Calculated properties

With rev-vdW-DF2, we obtain for Ga2NP (space group P-3m1) a volume of 13.4 Å³ per atom. With rev-vdW-DF2, we obtain for CoTaS4 (space group P-6m2) (at 0.5 GPa) a volume of 17.5 Å³ per atom. With r²SCAN+D3(BJ), we obtain for Bi2SeTe2 (space group Cm) a volume of 32.7 Å³ per atom. With GGA-PBEsol, we obtain for hafnium tin oxide (HfSnO4) (space group Cmmm) (+1% equibiaxial strain in (001)) a volume of 12.7 Å³ per atom. Calculations on Zr2CSi (space group Pmmn) (at 4.5 GPa) with PET-OMat-S (machine-learned potential) yield a volume of 15.7 Å³ per atom. Measurements on SiC (24-layer polytype, R3m) at ambient pressure find a volume of 10.37 Å³/atom (diffraction). Calculations on 4H-SiC (space group P63mc) (at 3 GPa) with Tersoff (force field) yield a volume of 10.2 Å³ per atom. With DFT-LDA, we obtain for ordered Ga0.5Al0.5As0.5Sb0.5 (space group R3m) (P = 1 GPa) a volume of 25.0 Å³ per atom. Calculations on ordered Hf1.5Zr1.5Al3C5 (space group P3m1) (+1.5% equibiaxial strain in (11-20)) with GGA-PBE yield a volume of 12.4 Å³ per atom. Calculations on rhombohedral BiAlO3 (space group R3c) with GGA-PBE yield a volume of 11.4 Å³ per atom. As measured, unstrained FeN (F-43m) has a volume of 9.99 Å³/atom (diffraction). With PET-OMat-S (machine-learned potential), we obtain for zincblende FeN (+0.5% equibiaxial strain in (001)) a volume of 9.4 Å³ per atom. With MACE-MPA-0+D3(BJ) (machine-learned potential), we obtain for tungsten selenide (WSe3) (space group P-421m) (-0.8% equibiaxial strain in (001)) (remark: doubtful: it relaxed to a cell whose proportions differ from the given one's by over 8%) a volume of 29.3 Å³ per atom. Calculations on tungsten rhenium oxide (WRe2O9) (space group P4/mmm) with GGA-PBE yield a volume of 13.5 Å³ per atom. Experiment gives PtTe2 (P-3m1) a volume of 24.43 Å³/atom (diffraction). With DFT-LDA, we obtain for PtTe2 (space group P-3m1) a volume of 23.5 Å³ per atom. Calculations on ordered Ba0.5Ca0.5HfO3 (space group I-42m) (P = 3 GPa) with SevenNet-0+D3(BJ) (machine-learned potential) yield a volume of 13.5 Å³ per atom. With PBE+D3(BJ), we obtain for AlB3N4 (space group Imm2) (P = 4 GPa) a volume of 9.4 Å³ per atom. With GGA-PBE, we obtain for BiIn2GaO6 (space group R3) a volume of 13.1 Å³ per atom. With PW91, we obtain for ZrSi2O6 (space group C222) a volume of 17.5 Å³ per atom. Calculations on ordered In0.2Ga0.8N (space group Imm2) with DFT-LDA yield a volume of 11.9 Å³ per atom. Calculations on PbSrZrSnO6 (space group F-43m) with r²SCAN yield a volume of 13.9 Å³ per atom. With GGA-PBEsol, we obtain for Al3B5As8 (space group Pm) a volume of 16.3 Å³ per atom. Calculations on Hf2TiMoSi4 (space group Pmmm) (at 12 GPa) with MACE-MPA-0 (machine-learned potential) yield a volume of 14.8 Å³ per atom. With GGA-PBE, we obtain for ordered Sn0.375Si0.125Ge0.5 (space group R3) (+1% equibiaxial strain in (0001)) a volume of 25.4 Å³ per atom. Calculations on NbP (space group Fm-3m) with r²SCAN yield a volume of 16.2 Å³ per atom. With PET-OMAD-S (machine-learned potential), we obtain for ordered Cd0.5Zn0.5C2N2S2 (space group I-4) (+1.2% [001] uniaxial strain) a volume of 20.5 Å³ per atom.